{"formula": "Be4TeO7", "sg": "F-43m, #216", "xc": "PET-OMAD-S (machine-learned potential)", "volume [Å^3/atom]": 9.4, "lab value": "volume 9.06 Å³/atom (diffraction)"}
{"formula": "TiCoCu2", "sg": "P4mm, #99", "case": "+0.5% (001) biaxial strain", "xc": "DFT (PBEsol)", "volume [Å^3/atom]": 12.2}
{"formula": "Zn6SSe5", "sg": "Cm, #8", "xc": "PET-OMAD-S (machine-learned potential)", "volume [Å^3/atom]": 21.8}
{"formula": "CaPbHf2O6", "sg": "Amm2, #38", "case": "at p = 2.5 GPa", "xc": "MACE-MPA-0 (machine-learned potential)", "volume [Å^3/atom]": 13.6}
{"formula": "Ba2ZnTeO6", "sg": "Fm-3m, #225", "case": "+2% (001) biaxial strain", "xc": "DFT (r2SCAN)", "volume [Å^3/atom]": 13.7}
{"formula": "Pb2CuTeO6", "sg": "I4/m, #87", "case": "+2% (001) biaxial strain", "xc": "DFT (PBEsol)", "volume [Å^3/atom]": 13.0}
{"formula": "GdPdPb2", "sg": "Cmcm, #63", "xc": "PBE+U", "volume [Å^3/atom]": 26.3}
{"formula": "VN", "sg": "P6_3/mmc, #194", "xc": "rSCAN", "volume [Å^3/atom]": 8.6, "lab value": "VN (Fm-3m): volume 8.77 Å³/atom (diffraction)"}
{"formula": "SnGeO4", "sg": "Cmmm", "case": "at 7.5 GPa", "xc": "SevenNet-l3i5 (machine-learned potential)", "volume [Å^3/atom]": 10.8}
{"formula": "wurtzite SiGe", "sg": "P63mc", "xc": "DFT (PBEsol)", "volume [Å^3/atom]": 21.4}
{"formula": "VO2", "sg": "Pmc2_1, #26", "case": "+4.5% (001) biaxial strain", "xc": "PET-OMat-S (machine-learned potential)", "remark": "not the ground state", "volume [Å^3/atom]": 11.6, "lab value": "unstrained VO2 (P21/c): volume 9.79 Å³/atom (diffraction)"}
{"formula": "Li2BiSbO4", "sg": "Pmma, #51", "xc": "DFT (r2SCAN)", "volume [Å^3/atom]": 13.2}